Simulation summary

Measurements on SnS2 (CdI2 type, P-3m1) find a size of the birefringence of 0.69 (single crystal, at 690 nm). Measurements on SnS2 (P-3m1) find an electronic permittivity of 5.7 (along c) and a refractive index of 2.16 (at 589 nm, least principal value).
Q: What does r2SCAN give for tin disulfide [Fd-3m]?
A: The lowest ω_opt(Γ) (< 0 if imaginary) is 63.66 1/cm, the direction-averaged optical dielectric constant is 6.378, the static refractive index n(0) averaged over directions is 2.526 and the optical anisotropy Δn (ne − no) is 0.000.

In the lab, unstrained MgSe (rock salt, Fm-3m) shows a refractive index of 2.44 (at 589 nm). In the lab, unstrained MgSe (rock-salt, Fm-3m) shows an electronic permittivity of 5.95.
Task: estimate the PBE result for rocksalt magnesium selenide (uniaxial strain ε = -0.75% along [110]).
Answer: lowest ω_opt(Γ) (< 0 if imaginary) 168.1 1/cm, direction-averaged optical dielectric constant 6.613 and static refractive index n(0) averaged over directions 2.572

Task: estimate the PBEsol result for GeSi [P-6m2] (-1% equibiaxial strain in (10-10)).
Answer: lowest ω_opt(Γ) (< 0 if imaginary) 60.48 1/cm

Task: estimate the MACE-MPA-0 (machine-learned potential) result for beta-tin nitride.
Answer: lowest ω_opt(Γ) (< 0 if imaginary) -47.20 1/cm

Task: estimate the MACE-MPA-0 (machine-learned potential) result for a 2D sheet of gold aluminum selenide (AuAlSe2) (remark: doubtful: it relaxed to a cell whose proportions differ from the given one's by over 8%).
Answer: lowest ω_opt(Γ) (< 0 if imaginary) 57.47 1/cm

Q: What does PBEsol give for the Ru-Pt compound RuPt [R-3m] (+0.5% equibiaxial strain in (0001))?
A: The lowest ω_opt(Γ) (< 0 if imaginary) is 122.3 1/cm.

Q: What does PET-MAD-S 1.6 (machine-learned potential) give for tungsten molybdenum oxide (WMoO6) [P21] (+1.6% equibiaxial strain in (001))?
A: The lowest ω_opt(Γ) (< 0 if imaginary) is 69.03 1/cm.

Task: estimate the PET-MAD-S 1.6+D3(BJ) (machine-learned potential) result for AsPPbSn [R3m].
Answer: lowest ω_opt(Γ) (< 0 if imaginary) 35.67 1/cm

Task: estimate the SevenNet-l3i5 (machine-learned potential) result for the Nb-Co-Al compound NbCo2Al [P4/mmm].
Answer: lowest ω_opt(Γ) (< 0 if imaginary) 119.9 1/cm

Q: What does PBE give for AsGaInSb [Pmm2]?
A: The lowest ω_opt(Γ) (< 0 if imaginary) is 48.96 1/cm.

Task: estimate the PET-OMat-S (machine-learned potential) result for zirconium tantalum niobium nitride (Zr2TaNbN4) [P-6m2].
Answer: lowest ω_opt(Γ) (< 0 if imaginary) 92.73 1/cm

Q: What does PET-OMat-S (machine-learned potential) give for chalcopyrite copper gallium diselenide (at p = 1 GPa)?
A: The lowest ω_opt(Γ) (< 0 if imaginary) is 58.35 1/cm.

Q: What does SevenNet-l3i5 (machine-learned potential) give for Mg6O12TeW [R-3]?
A: The lowest ω_opt(Γ) (< 0 if imaginary) is 111.8 1/cm.

Task: estimate the optB88-vdW result for barium silver antimonide (Ba2AgSb) [Fm-3m].
Answer: lowest ω_opt(Γ) (< 0 if imaginary) 63.96 1/cm

Task: estimate the PBEsol result for GeO8Si3 [C2/m] (-0.8% equibiaxial strain in (001)).
Answer: lowest ω_opt(Γ) (< 0 if imaginary) 198.9 1/cm

Task: estimate the PET-MAD-S 1.6 (machine-learned potential) result for gallium aluminum nitride (Ga3AlN4) [Cmmm] (fixed Sc3AlN4 cell).
Answer: lowest ω_opt(Γ) (< 0 if imaginary) -137.3 1/cm

Q: What does PBEsol give for yttrium titanium oxide (YTiO3) [Pm-3m]?
A: The lowest ω_opt(Γ) (< 0 if imaginary) is -113.3 1/cm.

Task: estimate the r2SCAN result for tetragonal strontium carbide (uniaxial strain ε = +1.5% along [110]).
Answer: lowest ω_opt(Γ) (< 0 if imaginary) 173.8 1/cm

Q: What does MACE-MPA-0 (machine-learned potential) give for Hg3S2Se [P3m1]?
A: The lowest ω_opt(Γ) (< 0 if imaginary) is 15.76 1/cm.

Task: estimate the PET-MAD-S 1.6 (machine-learned potential) result for Ga2NP [P3m1] (uniaxial strain ε = -1.2% along [0001]).
Answer: lowest ω_opt(Γ) (< 0 if imaginary) 100.8 1/cm

Task: estimate the PBE result for cesium gold oxide (CsAu3O2) [P-3m1] (-2.25% (10-10) biaxial strain, out-of-plane dimension fixed).
Answer: lowest ω_opt(Γ) (< 0 if imaginary) 24.96 1/cm, direction-averaged optical dielectric constant 4.436 and static refractive index n(0) averaged over directions 2.106

Task: estimate the PET-OMat-S (machine-learned potential) result for the Al-Rh compound Al2Rh [P4/mmm] (strained +6.75% in shear between [100] and [001]).
Answer: lowest ω_opt(Γ) (< 0 if imaginary) 156.9 1/cm

Task: estimate the r2SCAN result for LaTaO4 [P2/c] (+1% uniaxial strain along [001]).
Answer: lowest ω_opt(Γ) (< 0 if imaginary) 100.8 1/cm

Q: What does PBE give for tin lead silicide (SnPbSi6) [R3m]?
A: The lowest ω_opt(Γ) (< 0 if imaginary) is 51.73 1/cm.

Q: What does LDA give for magnesium zinc selenide (MgZnSe2) [R3m]?
A: The lowest ω_opt(Γ) (< 0 if imaginary) is 50.24 1/cm and the direction-averaged optical dielectric constant is 6.058.

In the lab, LiAlO2 (phase not stated) shows a refractive index of 1.6038 (at 589 nm, least principal value).
Task: estimate the LDA result for lithium aluminate [R-3m].
Answer: lowest ω_opt(Γ) (< 0 if imaginary) -246.0 1/cm, direction-averaged optical dielectric constant 3.030, static refractive index n(0) averaged over directions 1.741 and optical anisotropy Δn (ne − no) -0.078

Q: What does LDA give for NPb3Sb [Pm-3m]?
A: The lowest ω_opt(Γ) (< 0 if imaginary) is -149.3 1/cm.

Task: estimate the r2SCAN result for a 2D sheet of copper tungsten sulfide.
Answer: lowest ω_opt(Γ) (< 0 if imaginary) 94.20 1/cm

Q: What does PBEsol give for hexagonal GaInO3 [P63/mmc]?
A: The lowest ω_opt(Γ) (< 0 if imaginary) is 82.19 1/cm, the direction-averaged optical dielectric constant is 4.545 and the static refractive index n(0) averaged over directions is 2.132.

Task: estimate the PET-OMat-S+D3(BJ) (machine-learned potential) result for Hf3N8Si3 [R-3m].
Answer: lowest ω_opt(Γ) (< 0 if imaginary) 108.0 1/cm

Task: estimate the optB88-vdW result for rubidium lithium oxide (RbLiO) [P63/mmc].
Answer: lowest ω_opt(Γ) (< 0 if imaginary) 60.99 1/cm

Task: estimate the rev-vdW-DF2 result for MoSeTe [P63mc].
Answer: lowest ω_opt(Γ) (< 0 if imaginary) 26.59 1/cm